Formula  Symmetry  Case  Functional  Result  expt.
chalcopyrite SnZnP₂  -  temperature: 300, grain: 1  Boltzmann equation in r2SCAN+rVV10  isotropic average of the lattice thermal conductivity tensor at 300 K (Boltzmann transport, r2SCAN meta-GGA) 40.35 W m⁻¹ K⁻¹; lowest directional κL at 300 K (r2SCAN, phonon BTE) 39.92 W m⁻¹ K⁻¹; ratio of κL in the most conductive direction to that in the least conductive at 300 K (Boltzmann transport, r²SCAN) 1.03; mean fractional phonon linewidth at T = 300 K from r²SCAN Boltzmann transport calculations 0.34 %; fraction of the phonon thermal conductivity carried by interband tunneling at 300 K (r2SCAN BTE) 0.43 %; average lattice thermal conductivity at 300 K for a grain size of 1 nm (BTE, r2SCAN) 0.597 W m⁻¹ K⁻¹  thermal conductivity 4.2 W/(m K) (polycrystal, 300 K, flash thermal diffusivity)
GeSe2  I-42d  -  Boltzmann equation in the hybrid HSE06  fractional contribution of the wave-like channel to κph at T = 300 K (BTE, HSE06 force constants) 1.70 %; highest-to-lowest directional ratio of lattice thermal conductivity κl at 300 K obtained by solving the BTE with HSE06 1.24; phonon thermal conductivity κph in the direction where it is lowest, from the Boltzmann equation with HSE06 at 300 K 3.59 W m⁻¹ K⁻¹; mode-averaged relative phonon linewidth ⟨Γ/ω⟩ (HSE06 + BTE, 300 K) 0.93 %; mean phonon thermal conductivity at 300 K from Boltzmann transport with the HSE06 hybrid functional 3.88 W m⁻¹ K⁻¹; directionally averaged HSE06 κL at 300 K with 20 nm grains 1.59 W m⁻¹ K⁻¹  -
intermetallic NiRu₃  P6₃/mmc, No. 194  -  r2SCAN  mean atomic volume 12.8 Å³ per atom  -
α-Ni₂SiO₄  -  -  Boltzmann equation in r2SCAN+U  relative coherence contribution to the lattice thermal conductivity at 300 K (r2SCAN+U) 3.04 %; mean relative phonon linewidth at 300 K (r2SCAN+U) 1.3 %  -
intermetallic Mn₇Fe  Fm-3m, No. 225  -  r2SCAN+DMFT at 600 K with a fixed double counting  resistivity change with the assumed scattering rate scaled by 0.1 4 %; thermoelectric power factor S²σ of the paramagnetic phase at 600 K from DMFT 0.0 μW/(cm K²); electronic thermal conductivity κe in the paramagnetic state at 600 K from DMFT 12.8 W m⁻¹ K⁻¹  -
Al₂Cu₂TeSe₃  C2, No. 5  temperature: 300, mass of: Al, mass: 69.0  Boltzmann equation in r2SCAN+rVV10, with Al's mass set to 69  orientation-averaged phonon thermal conductivity at 300 K from the Boltzmann transport equation using r²SCAN and a modified mass for one element 6.95 W m⁻¹ K⁻¹; largest principal value of the r2SCAN BTE lattice thermal conductivity tensor at 300 K with the mass of one element artificially altered 7.40 W m⁻¹ K⁻¹; minimum over directions of the lattice thermal conductivity κl at 300 K from r2SCAN Boltzmann transport with mass substitution on one element 6.50 W m⁻¹ K⁻¹; r2SCAN-BTE phonon thermal conductivity anisotropy factor (highest/lowest direction) at 300 K after changing the atomic mass of one element 1.14; isotopically pure average lattice thermal conductivity at 300 K (r2SCAN, BTE, one element's mass changed) 7.01 W m⁻¹ K⁻¹; r²SCAN BTE mode-averaged phonon linewidth normalized by frequency at 300 K with mass substitution on one element 1.69 %  -
ScSi2  Cmmm  (151) surface  r2SCAN  work function φ 4.22 eV  -
barium silver oxide BaAgO₂  P4/mmm, No. 123  -  r2SCAN  line resistivity at 8 nm linewidth and 300 K (square cross-section, r2SCAN with any spin-orbit coupling correction) 23.1 uOhm cm; Drude relaxation time at 300 K (r2SCAN, with any spin-orbit correction) 11.5 fs; phonon contribution to the resistivity at 77 K from Ziman's formula with the r2SCAN functional and any spin-orbit coupling (SOC) correction 1.32 uOhm cm; ħω_p (r2SCAN, incl. any SOC correction) 4.26 eV; r2SCAN phonon-limited temperature coefficient of resistivity α at 300 K with any correction for spin-orbit coupling 0.446 % per K; resistivity anisotropy ρ_max/ρ_min 113.23  -